Calculated properties

| Formula | Space group | Functional | Cell volume per atom [Å^3/atom] | experimental value |
|---|---|---|---|---|
| Cd₂CaSb₂ | P3̄m1, trigonal | r²SCAN+rVV10 | 28 | volume 28.44 Å³/atom (diffraction) |
| AlTiHf | P6₃/mmc, hexagonal | DFT-r2SCAN | 18 | - |
| Pd₂FeNaO₆ | P2₁/m, monoclinic | r²SCAN+U | 13 | - |
| BaMg2P2 | Pnma | r²SCAN+rVV10 | 24 | - |
| AgNa₂Sb | F4̄3m, cubic | DFT-r2SCAN | 22 | AgNa2Sb (Cmcm): volume 26.50 Å³/atom (diffraction) |
| ZnPbCs₂F₆ | P4mm, tetragonal | PBE0 | 19 | - |
| α-sodium antimony disulfide | - | r²SCAN+rVV10 | 24 | NaSbS2 (P-1): volume 23.95 Å³/atom (diffraction) |
| I-copper tungsten selenide | - | DFT-PBE | 27 | - |
| SrRh2Si2 | I4/mmm | DFT-r2SCAN | 18 | - |
| K₂S₃O₁₀ | C2, monoclinic | DFT-r2SCAN | 16 | - |
| Ba2Ir2SbAs | Pmc21 | DFT-r2SCAN | 27 | - |
| MgLi₂S₂ | Cm, monoclinic | DFT-r2SCAN | 17 | - |